Calculations on Ba4SnO6 (R-3c) with HSEsol yield a net moment of 0.00 μB per atom.

Calculations on Ba2La8Al2BiO3Te (Cmmm) with r2SCAN+rVV10 yield a shear modulus of 31 GPa and a Young's modulus of 79 GPa.

With r2SCAN meta-GGA, we obtain for trigonal Sr3AlHfTaO9 (P3m1) an energy of formation of -3.44 eV per atom.

Calculations on orthorhombic BaZnOTe (Cmcm) with r2SCAN meta-GGA yield a bulk modulus of 46 GPa.

Calculations on cubic mercury niobium oxide (HgNbO3) (Pm-3m) with r2SCAN meta-GGA yield a density of 8.81 g/cm³, an energy above competing phases of 280 meV/atom, a cohesive energy of 4.97 eV/atom and a states at Fermi level of 0.40 per eV per atom.

With DFT (PBEsol), we obtain for hexagonal Hf12Pb5B6Bi4 (P-62m) a shear modulus of 22 GPa and a Young's modulus of 60 GPa.

With a hybrid's calculation of manganese's light (HSE06 ΔSCF on r2SCAN+U's structure, scaled to measurement), we obtain for trigonal strontium calcium fluoride (Sr2CaF6) (P-3m1) an energy of Mn²⁺'s emission of 2.46 eV.

When ThB2O5 (C2/c) is measured, the volume is 12.59 Å³/atom (diffraction). With r2SCAN0, we obtain for monoclinic ThB2O5 (C2/c) a volume of 12.6 Å³ per atom.

Calculations on orthorhombic ZnGa2SiN4 (Pmn21) with derived from a search for surface states (r2SCAN) (remark: may differ on a face or cut of like energy) yield a share of the crystal's semilocal gap that the face keeps of 84 %.

Calculations on trigonal MgBe2(PO4)2 (P-3) with a hybrid's calculation of manganese's light (HSE06 ΔSCF on r2SCAN+U's structure, scaled to measurement) yield an energy of Mn²⁺'s emission of 2.17 eV.

Calculations on orthorhombic LiSbS2 (Pnma) with HSE06 hybrid DFT yield a theoretical least direct gap of 2.40 eV.

With r2SCAN meta-GGA, we obtain for hexagonal CaMn6Sn6 intermetallic (P6/mmm) a net moment of 0.00 μB per atom.

Calculations on the (301) face of tetragonal molybdenum iron boride (Mo2FeB2) (P4/mbm) with r2SCAN meta-GGA yield a work function of 4.56 eV.

Calculations on interstitial H in Cu2BeSiTe4 (I-4) with the study of a defect in HSE06 (with r2SCAN's lattice and size correction) yield a defect's donor level by HSE06, below the conduction-band bottom of 1.00 eV, a defect's acceptor level by HSE06, above the valence-band top of 0.45 eV, a defect's deepest level by HSE06, from the nearer band edge of 0.45 eV and a formation energy of interstitial H⁺ at the valence-band top, from H2 gas, by HSE06 of 1.56 eV.

With r2SCAN meta-GGA, we obtain for K2Hf4Sb4ON (P4/mmm) a density of 7.04 g/cm³, an energy above competing phases of 34 meV/atom, a cohesive energy of 4.94 eV/atom and a states at Fermi level of 0.24 per eV per atom.

With r2SCAN+rVV10, we obtain for the neutral point defect v_Te in monoclinic Ba11Sb4Te5 (Cc) (under tellurium-rich conditions) a defect formation energy of 4.53 eV.

With r2SCAN meta-GGA, we obtain for orthorhombic scandium vanadium oxide (ScVO3) (Pnma) a volume of 10.2 Å³ per atom.

Calculations on trigonal InGaTeO6 (P321) with HSEsol yield a theoretical band gap of 3.29 eV.

Calculations on NaCl-type promethium nitride with r2SCAN meta-GGA yield a density of 7.95 g/cm³ and an energy above competing phases of -279 meV/atom.

Calculations on tetragonal CsFeGe2O6 (I41/a) with r2SCAN+U yield a density of 3.99 g/cm³ and an energy above competing phases of -2 meV/atom.

Calculations on the (11-20) surface of Be8Se3S5 (P3m1) with r2SCAN meta-GGA yield an ionization potential of 6.20 eV.

With r2SCAN meta-GGA, we obtain for the (10-11) surface of Zr2VAl3 (R-3m) a surface energy of 1.93 J/m².

In experiments on Y2SiO5 (C2/c), the optical gap is 6.69 eV (8 K). With HSE06 hybrid DFT, we obtain for X1-YSO a theoretical least direct gap of 6.70 eV.

Calculations on hexagonal cesium lutetium gold antimonide (CsLuAu2Sb2) (P63/mmc) with DFT (PBEsol) yield a net moment of 0.00 μB per atom.